Calculated properties

* Al-Au compound AlAu7 (P2/m, monoclinic): EAM (force field) volume 17.0 Å³/atom
* Ti-Ta compound Ti5Ta (P-62m, hexagonal), -2.4% uniaxial strain along [0001]: EAM (force field) volume 17.6 Å³/atom
* BaAg2SbSi (I4mm, tetragonal): PET-OMat-S (machine-learned potential) volume 24.9 Å³/atom
* Hf-Pt-Au compound HfPtAu7 (Imm2, orthorhombic): r2SCAN+SOC volume 17.4 Å³/atom
* Co3NiGe4 (C2/m): SevenNet-0 (machine-learned potential) volume 13.4 Å³/atom
* MnIrZn4 (C2/m), +0.5% uniaxial strain along [100]: SevenNet-0 (machine-learned potential) volume 13.7 Å³/atom
* Cu-In-Ag compound Cu3In2Ag (Amm2, orthorhombic): PET-OMAD-S (machine-learned potential) volume 15.5 Å³/atom
* ordered SnS0.5Se1.25Te0.25 (P3m1, trigonal): DFT-LDA volume 24.2 Å³/atom
* Pb2CdSnSe2S2 (Pm): r²SCAN volume 25.8 Å³/atom
* bcc iron (Im-3m, cubic), +1% biaxial strain in the (110) plane: GGA-PBEsol volume 10.9 Å³/atom; vs observed: unstrained Fe (Im-3m): volume 11.70 Å³/atom (8 K, diffraction)
* Li5HF4 (R-3m, rhombohedral), +1.5% biaxial strain in the (0001) plane: HSE volume 8.3 Å³/atom
* pseudobrookite magnesium dititanate: PET-OMAD-S (machine-learned potential) volume 11.3 Å³/atom; vs observed: volume 11.37 Å³/atom (diffraction)